Q: What does r2SCAN+D3(BJ) give for VBrCl [Cm]?
A: The net magnetization is 0.00 μ_B/atom.

Q: What does PBE give for hexagonal Ba2Ag2CTe [P-6m2] (at the lattice parameters of Ba2Ag2CSe) (remark: doubtful: the gap is so narrow that the bands may be crossed or inverted)?
A: The calculated lowest direct bandgap is 0.254 eV.

Q: What does PBEsol give for cubic Pb2TiBiO6 [Fm-3m]?
A: The atomic volume is 13.9 Å³/atom.

Task: estimate the HSE06@PBE result for tetragonal barium calcium tungstate [I4/m].
Answer: calculated energy band gap 4.73 eV
Measurements on it find a band gap of 3.6 eV (powder, diffuse reflectance).

Q: What does vdW-DF2 give for rhombohedral K2ClBr [R-3m] (-2% equibiaxial strain in (0001))?
A: The atomic volume is 34.2 Å³/atom.

Task: estimate the LDA result for VAlO3 [R3c] (spins alternating (0001) planes).
Answer: atomic volume 9.0 Å³/atom

Task: estimate the rSCAN result for Sr3WO6 [R-3] (on the lattice of Ca3WO6).
Answer: calculated lowest direct bandgap 3.907 eV

Q: What does PET-OMAD-S+D3(BJ) (machine-learned potential) give for wurtzite copper(I) chloride (under uniaxial strain of +1.6% in the [1-100] direction)?
A: The atomic volume is 17.9 Å³/atom.
In the lab, unstrained CuCl (P63mc) shows a volume of 21.25 Å³/atom (diffraction).

Q: What does PBEsol give for rhombohedral In2Ga2PAs3 [R3m]?
A: The atomic volume is 24.7 Å³/atom.

Task: estimate the r2SCAN+rVV10 result for tungsten.
Answer: atomic volume 15.7 Å³/atom
Experimentally, it has a volume of 15.85 Å³/atom (diffraction).

Q: What does LDA give for Sr3Fe2O5 [Immm] (-1% biaxial strain in the (001) plane)?
A: The calculated energy band gap is 0.00 eV.

Task: estimate the PBE result for PbAl2TiO6 [P4/mmm].
Answer: cell length a 3.708 Å, length of lattice vector c 7.468 Å, density ρ 6.548 g/cm^3, avg. NN distance rNN 1.987 Å, shortest center-to-vertex distance in the Pb coordination polyhedron 2.622 Å and d_max from Pb to its first coordination shell 2.841 Å